Simulation summary

With AM05, we obtain for NiAl<sub>2</sub>O<sub>4</sub> spinel a density of electronic states g(E) within roughly 0.4 eV on either side of the Fermi level of 0.446 states/eV per atom, an electron spin polarization in an energy window around E<sub>F</sub> of -99.91 % and a largest single-site spin moment (m<sub>max</sub>) of 1.496 μ_B. Calculations on a substitutional Pd impurity at the Pt site in Pt<sub>2</sub>NiAl<sub>3</sub> (P-4m2, #115) (1 in 8) with HSE12s yield a density of electronic states g(E) within roughly 0.4 eV on either side of the Fermi level of 0.366 states/eV per atom. Calculations on neutral antisite Mo on the Ag sublattice in Mo<sub>4</sub>Pt<sub>3</sub>Ag (Cmm2, #35) (32-atom cell) with GGA-PBEsol yield a density of electronic states g(E) within roughly 0.4 eV on either side of the Fermi level of 0.638 states/eV per atom. With HSE, we obtain for a substitutional Hf impurity at the Ti site (11-fold site) in Ti<sub>2</sub>As (P31m, #157) (1 in 18) a density of electronic states g(E) within roughly 0.4 eV on either side of the Fermi level of 0.677 states/eV per atom. With HSE, we obtain for Sr2AuZn4Al3 (P-4m2) a density of electronic states g(E) within roughly 0.4 eV on either side of the Fermi level of 0.365 states/eV per atom. With optB88-vdW, we obtain for a substitutional Na impurity at the Ti site in B11 TiAu (1 in 16) a density of electronic states g(E) within roughly 0.4 eV on either side of the Fermi level of 0.750 states/eV per atom. With HSE, we obtain for hexagonal Fe<sub>3</sub>Ge a density of electronic states g(E) within roughly 0.4 eV on either side of the Fermi level of 0.336 states/eV per atom, an electron spin polarization in an energy window around E<sub>F</sub> of -35.92 % and a largest single-site spin moment (m<sub>max</sub>) of 3.105 μ_B. When it is measured, the ordered moment is 2 μB (hexagonal kagome, Mn3Sn type, for Fe). Calculations on Pt substituting for Ag in PdAu4Ag4 (I4/mmm) (1 in 12) with r²SCAN yield a density of electronic states g(E) within roughly 0.4 eV on either side of the Fermi level of 0.278 states/eV per atom. With WC, we obtain for BaCaAu10 (Pmmm) a density of electronic states g(E) within roughly 0.4 eV on either side of the Fermi level of 0.352 states/eV per atom. With GGA-PBEsol, we obtain for Y<sub>2</sub>Pt<sub>2</sub>Bi (P4/mbm, #127) (remark: doubtful) a density of electronic states g(E) within roughly 0.4 eV on either side of the Fermi level of 0.416 states/eV per atom. With GGA-PBEsol, we obtain for neutral antisite Pb on the Li sublattice in beta-LiPb (32-atom cell) a density of electronic states g(E) within roughly 0.4 eV on either side of the Fermi level of 0.338 states/eV per atom. Calculations on a substitutional Se impurity at the Co site in PtCoO<sub>2</sub> (R-3m, #166) (1 in 7) with DFT-LDA yield a density of electronic states g(E) within roughly 0.4 eV on either side of the Fermi level of 0.469 states/eV per atom. Calculations on a substitutional Zn impurity at the Au site (site 1 of 3) in Y<sub>4</sub>Au<sub>3</sub>Al (Pmm2, #25) (1 in 12) with vdW-DF-C09 yield a density of electronic states g(E) within roughly 0.4 eV on either side of the Fermi level of 0.888 states/eV per atom. With MVS, we obtain for a neutral Pb monovacancy in Zr<sub>5</sub>Pb<sub>3</sub>As (P6<sub>3</sub>/mcm, #193) (36-atom cell) a density of electronic states g(E) within roughly 0.4 eV on either side of the Fermi level of 0.573 states/eV per atom. Calculations on CrIr3 (Pm-3m) with rMGGAC yield a density of electronic states g(E) within roughly 0.4 eV on either side of the Fermi level of 0.703 states/eV per atom, an electron spin polarization in an energy window around E<sub>F</sub> of 34.22 % and a largest single-site spin moment (m<sub>max</sub>) of 2.615 μ_B. Calculations on ordered ScTe<sub>0.5</sub>Se<sub>0.5</sub>(11-20) surface (P6<sub>3</sub>/mmc, #194) (9.7 Å film) with DFT-LDA yield a density of electronic states g(E) within roughly 0.4 eV on either side of the Fermi level of 0.745 states/eV per atom. With GFN1-xTB (tight binding), we obtain for a neutral interstitial F atom in Ge<sub>5</sub>Si<sub>2</sub>C (Pm, #6) (32-atom cell) a density of electronic states g(E) within roughly 0.4 eV on either side of the Fermi level of 0.259 states/eV per atom. Calculations on ZrRuSi (Cc, #9) with HSE yield a density of electronic states g(E) within roughly 0.4 eV on either side of the Fermi level of 0.290 states/eV per atom. Calculations on a neutral Pt monovacancy (site 2 of 2) in Pt<sub>4</sub>Cu<sub>3</sub> (R3, #146) (28-atom cell) with GGA-PBEsol yield a density of electronic states g(E) within roughly 0.4 eV on either side of the Fermi level of 0.811 states/eV per atom. Calculations on a neutral Sc interstitial in Sc4SbTe3 (I4/mmm) (32-atom cell) with DFT-LDA yield a density of electronic states g(E) within roughly 0.4 eV on either side of the Fermi level of 0.761 states/eV per atom. With HSEsol, we obtain for neutral antisite N on the As sublattice in LaZnAsN (P6<sub>3</sub>mc, #186) (32-atom cell) a density of electronic states g(E) within roughly 0.4 eV on either side of the Fermi level of 0.558 states/eV per atom. Calculations on a substitutional In impurity at the Pt site in L12-ordered Fe<sub>3</sub>Pt (1 in 8) with HISS (remark: doubtful: the cells may be in different spin or electronic states, so their differences needn't come from the stated change) yield a density of electronic states g(E) within roughly 0.4 eV on either side of the Fermi level of 0.218 states/eV per atom, an electron spin polarization in an energy window around E<sub>F</sub> of -0.21 %, a net μ<sub>spin</sub> per cell of 77.66 μ_B and a largest single-site spin moment (m<sub>max</sub>) of 3.327 μ_B. Calculations on Lu substituting for Sn in α-Sn (Fd-3m) (6.25% Lu) with GGA-PBEsol yield a density of electronic states g(E) within roughly 0.4 eV on either side of the Fermi level of 0.356 states/eV per atom. Calculations on a neutral Te monovacancy (next to 2 Hf and 1 Ti) in a sheet of ordered Hf<sub>0.5</sub>Zr<sub>0.25</sub>Ti<sub>0.25</sub>Te<sub>2</sub> (36-atom cell) with r2SCAN+SOC yield a density of electronic states g(E) within roughly 0.4 eV on either side of the Fermi level of 0.419 states/eV per atom.